First-principles data

Cu2AlGaO4 in P-3m1, no. 164 by r2SCAN → polycrystalline shear modulus in the Voigt-Reuss-Hill approximation 74.77 GPa, aggregate Young's modulus Y (VRH) 197.2 GPa, single-crystal elastic constant C11 285.2 GPa, single-crystal elastic constant C12 87.32 GPa, single-crystal elastic constant C13 101.6 GPa
cadmium sulfide (CdS) in P63/mmc, no. 194, biaxial ε∥ = +1%, (11-20) plane by PET-OMat-S (machine-learned potential) → ΔE vs. the undeformed cell 1.259 meV/atom, average in-plane stress (tensile positive) 0.951 GPa
Sr3Fe2O5 in Immm, no. 71, biaxial ε∥ = +1%, (001) plane by MACE-MPA-0 (machine-learned potential) → cell volume per atom 15.4 A^3/atom
cubic K2SiF6 in Fm-3m, +1% biaxial strain in the (001) plane by LDA → cell volume per atom 12.6 A^3/atom [expt.: unstrained K2SiF6 (Fm-3m): volume = 14.99 Å³/atom (diffraction)]
L12-ordered NiPt3, (110) in-plane biaxial strain of -3.6%, no out-of-plane cell relaxation by MEAM (force field) → ΔE vs. the undeformed cell 75.81 meV/atom, average in-plane stress (tensile positive) -26.67 GPa
CaCu2P2 in I4/mmm, no. 139, at the lattice parameters of CaPd2P2 by PBEsol → minimum optical phonon frequency ω_min at the Γ point (imaginary modes negative) -77.03 cm⁻¹
In2Ga3Al3N8 in Pm, no. 6 by SCAN (remark: doubtful: it includes the strain energy of another functional's geometry) → formation energy from the elements -0.77 eV atom⁻¹
Y2GeSiO7 in Cm, +0.75% uniaxial strain along [001] by PBE (remark: doubtful) → harmonic average of the effective mass of holes over crystal directions 3.284 m0
Li2TaNbO6 in R3, no. 146, (11-20) in-plane biaxial strain of +1.5%, no out-of-plane cell relaxation by HSE06@PBE → calculated lowest direct bandgap 5.387 eV
InGa2PAs2 in Imm2, -2% biaxial strain in the (001) plane by PET-OMAD-S+D3(BJ) (machine-learned potential) → ΔE vs. the undeformed cell 5.478 meV/atom, average in-plane stress (tensile positive) -1.971 GPa
Fe13Mn3 in P4/mmm, no. 123, biaxial ε∥ = -0.75%, (001) plane by PBEsol → relative change in the (001) interplanar spacing 0.878 %
Pt2NCl in P42, no. 77 by PBE (remark: doubtful) → unit-cell parameter a 7.512 Å, unit-cell parameter c 5.955 Å
GaAlN2 in R-3m, no. 166, biaxial ε∥ = +2%, (0001) plane by PBEsol (remark: without LO-TO splitting) → highest Γ-point phonon frequency 655 cm⁻¹
tetragonal lithium indium oxide, -2% strain applied along the [001] axis by PBE → cell volume per atom 11.4 A^3/atom
lithium manganese(III) oxide (LiMnO2) in P2/c, no. 13, +3% [001]/[010] shear strain by SevenNet-0 (machine-learned potential) → ΔE vs. the undeformed cell 1.398 meV/atom, τ_shear 1.535 GPa
fcc nickel by LDA → net magnetic moment μ 0.60 μB/atom [expt.: saturation moment per atom = 0.606 μB (extrapolated to 0 K)]
LaYAl2O6 in Imm2, no. 44, uniaxially strained by -4.5% along [001], zero transverse strain by SevenNet-0 (machine-learned potential) → ΔE vs. the undeformed cell 25.26 meV/atom, longitudinal stress in uniaxial tension (+) or compression (−) -17.15 GPa
ZrTaN2 in P-6m2, no. 187 by PBE → density of states within about 0.2 eV of the Fermi energy 0.465 states/eV per atom, average vF 6.073 10⁵ m/s
lanthanum yttrium sulfide (LaYS3) in P3m1, no. 156, +1% strain applied along the [11-20] axis by PBEsol (remark: without LO-TO splitting) → highest Γ-point phonon frequency 289 cm⁻¹
Mn2NiAgSb2 in R3m, no. 160 by PBEsol → formation energy from the elements 0.08 eV atom⁻¹
LiZnC12 in P6/mmm, no. 191 by PET-MAD-S 1.6 (machine-learned potential) → cell volume per atom 12.4 A^3/atom
BeCd4Zn3Te8 in Pm, +2% biaxial strain in the (100) plane by r2SCAN → electron band mass 0.13 m0
titanium dioxide (anatase), -1.5% strain applied along the [001] axis by rev-vdW-DF2 → cell volume per atom 11.5 A^3/atom [expt.: unstrained TiO2 (I41/amd): volume = 12.01 Å³/atom (diffraction)]
NiAs in Fm-3m by PBEsol (remark: doubtful: it includes the strain energy of another functional's geometry) → energy relative to the P63/mmc phase 275.7 meV/atom